Q: What does DFT (r2SCAN) give for orthorhombic MgAlSi (space group Pnma)?
A: The mean atomic volume is 17.5 A^3/atom.

Q: What does r²SCAN+rVV10 give for theta-CuAl2 (space group I4/mcm)?
A: The mean atomic volume is 14.3 A^3/atom.
In the lab, it shows a volume of 14.96 Å³/atom (diffraction).

Task: estimate the r²SCAN+rVV10 result for monoclinic Na2MgSnS4 (space group P2/m).
Answer: mean atomic volume 20.0 A^3/atom

Task: estimate the DFT (r2SCAN) result for cubic MgAgAs (space group F-43m).
Answer: mean atomic volume 20.1 A^3/atom
Experimentally, MgAgAs (F-43m) has a volume of 20.25 Å³/atom (diffraction).

Q: What does r²SCAN+rVV10 give for orthorhombic Ta4O5 (space group Cmmm)?
A: The mean atomic volume is 12.1 A^3/atom.

Task: estimate the DFT (r2SCAN) result for hexagonal Zn4In2O7 (space group P63/mmc).
Answer: mean atomic volume 12.6 A^3/atom

Q: What does DFT (r2SCAN) give for orthorhombic K2AgP (space group Cmcm)?
A: The mean atomic volume is 28.1 A^3/atom.
When it is measured, the volume is 28.14 Å³/atom (diffraction).

Task: estimate the DFT (r2SCAN) result for Rb4Au7Tl2 (space group R-3m).
Answer: mean atomic volume 31.6 A^3/atom

Q: What does r²SCAN+rVV10 give for trigonal LiCrTe2 (space group P-3m1)?
A: The mean atomic volume is 23.1 A^3/atom.

Task: estimate the DFT (r2SCAN) result for tetragonal Nb5GaB2 (space group I4/mcm).
Answer: mean atomic volume 14.5 A^3/atom

Q: What does hybrid DFT (HSE06) give for monoclinic InGaAl2N4 (space group Pm)?
A: The mean atomic volume is 11.8 A^3/atom.

Q: What does DFT (PBEsol) give for tetragonal MoGe2?
A: The mean atomic volume is 14.8 A^3/atom.
When MoGe2 (Pnma) is measured, the volume is 15.65 Å³/atom (diffraction).

Q: What does r²SCAN+rVV10 give for monoclinic CaSb2O4 (space group C2/m)?
A: The mean atomic volume is 16.4 A^3/atom.

Q: What does DFT (PBEsol) give for trigonal Cs2LiLuBr6 (space group P-3m1)?
A: The mean atomic volume is 32.8 A^3/atom.

Task: estimate the DFT (PBE) result for SrPd2Bi2 (space group P4/nmm).
Answer: mean atomic volume 26.3 A^3/atom

Q: What does DFT (r2SCAN) give for monoclinic Li3GaF6 (space group C2/m)?
A: The mean atomic volume is 9.9 A^3/atom.
Experiment gives Li3GaF6 (C2/c) a volume of 10.22 Å³/atom (293 K, diffraction).